DFT results

Calculations on Sr2MnSeO6 in I4/m with vdW-DF2 (remark: not the ground state) yield a magnetic moment per atom of 0.30 μ_B/atom.
With HISS, we obtain for intermetallic TaTiCo4Al4 in Cmmm, No. 65 a magnetic moment per atom of 0.68 μ_B/atom.
Calculations on intermetallic MnRuNiAl in F-43m, No. 216 with r2SCAN+rVV10 yield a magnetic moment per atom of 1.01 μ_B/atom.
With PBEsol+SOC, we obtain for intermetallic TiFe2Co2Au in Imm2, No. 44 (remark: doubtful) a magnetic moment per atom of 1.07 μ_B/atom.
With optB86b-vdW, we obtain for Fe3NiB2 (iron nickel boride) in Fmm2, No. 42 a magnetic moment per atom of 1.02 μ_B/atom.
Calculations on MnHgCl2 (manganese mercury chloride) in C2/m, No. 12 with DFT-LDA yield a magnetic moment per atom of 0.00 μ_B/atom.
Calculations on Hf2V2CN3 in Pmm2 with r2SCAN meta-GGA yield a magnetic moment per atom of 0.44 μ_B/atom.
With HSE06 hybrid DFT, we obtain for intermetallic Ni7Ag in Fm-3m, No. 225 a magnetic moment per atom of 0.91 μ_B/atom.
With DFT (PBEsol), we obtain for intermetallic HfMnPdRh in F-43m, No. 216 a magnetic moment per atom of 1.05 μ_B/atom.
With optPBE-vdW, we obtain for intermetallic CoNi2Cu in P4/mmm, No. 123 a magnetic moment per atom of 0.68 μ_B/atom.
Calculations on intermetallic NbCoGa2 in P4/mmm, No. 123 (uniaxial strain ∥ [100]: -3%) with HSE12s yield a magnetic moment per atom of 0.39 μ_B/atom.
With WC, we obtain for ordered Co2Si0.5Ge0.5 in P4/mmm, No. 123 (remark: doubtful) a magnetic moment per atom of 0.13 μ_B/atom.
Calculations on ZrCoNiSi2 in I-4m2 with PBEsol+SOC yield a magnetic moment per atom of 0.14 μ_B/atom.
Calculations on TiMn2S6 (titanium manganese sulfide) in P-3m1, No. 164 with r2SCAN meta-GGA yield a magnetic moment per atom of 0.67 μ_B/atom.
With HSE06 hybrid DFT, we obtain for intermetallic Fe5Pb in P-3m1, No. 164 a magnetic moment per atom of 2.39 μ_B/atom.
Calculations on NaIrF6 (sodium iridium fluoride) in R-3m, No. 166 with mTASK yield a magnetic moment per atom of 0.25 μ_B/atom.
Calculations on CuMn2InS4 (copper manganese indium sulfide) in I-42m, No. 121 (at the lattice parameters of CuMn2InSe4) with r2SCAN meta-GGA yield a magnetic moment per atom of 0.00 μ_B/atom.
With HSEsol, we obtain for intermetallic Ti2PdAg in Fm-3m, No. 225 (at the lattice parameters of Sc2PdAg) a magnetic moment per atom of 0.79 μ_B/atom.
Calculations on Ga2 Mn1 O3 S1 in P1, No. 1 with HSE06 hybrid DFT (remark: not the ground state) yield a magnetic moment per atom of 0.71 μ_B/atom.
With DFT-LDA, we obtain for Br2 I4 Mo1 Rb2 in I4/mmm, No. 139 a magnetic moment per atom of 0.22 μ_B/atom.
Calculations on intermetallic YTiInGa in F-43m, No. 216 with DFT (PBEsol) (remark: not the ground state) yield a magnetic moment per atom of 0.25 μ_B/atom.
With r2SCAN meta-GGA, we obtain for ZrMn2O6 (zirconium manganese oxide) in P-31m, No. 162 (remark: not the ground state) a magnetic moment per atom of 0.67 μ_B/atom.
With mBEEF, we obtain for AgMnO2 in C2/m (-1% biaxial strain in the (100) plane) (remark: not the ground state) a magnetic moment per atom of 1.00 μ_B/atom.
With r2SCAN meta-GGA, we obtain for ordered Mo0.25W0.75O2 in Pm-3m, No. 221 a magnetic moment per atom of 0.67 μ_B/atom.
With vdW-DF-cx, we obtain for intermetallic RuNiCu in P4mm, No. 99 a magnetic moment per atom of 0.07 μ_B/atom.
With BEEF-vdW, we obtain for Fe4GaZn in P-1 a magnetic moment per atom of 1.50 μ_B/atom.
Calculations on C1 Mn4 N1 in Fdd2, No. 43 with r2SCAN+rVV10 yield a magnetic moment per atom of 1.73 μ_B/atom.
With HISS, we obtain for Fe3Ge (iron germanide) in Fm-3m, No. 225 (remark: doubtful: the run may have ended in a false, metastable or unconverged electronic or spin state) a magnetic moment per atom of 2.23 μ_B/atom. In experiments on it, the saturation moment per atom is 1.323 μB (saturation magnetisation).
With r2SCAN+D3(BJ)-ATM, we obtain for Sc2CuO4 (scandium copper oxide) in P4/ncc, No. 130 (remark: not the ground state) a magnetic moment per atom of 0.14 μ_B/atom.
Calculations on spinel MgV2O4 ((001) in-plane biaxial strain of +3%, no out-of-plane cell relaxation) with PBEsol+SOC (remark: not the ground state) yield a magnetic moment per atom of 0.57 μ_B/atom.
Calculations on LiNi2IO6 in R3 with HSE06 hybrid DFT yield a magnetic moment per atom of 0.00 μ_B/atom.
With DFT (PBEsol), we obtain for Y2Fe4SnSi3 (yttrium iron tin silicide) in Amm2, No. 38 (remark: doubtful: it relaxed to a cell whose proportions differ from the given one's by over 8%) a magnetic moment per atom of 0.13 μ_B/atom.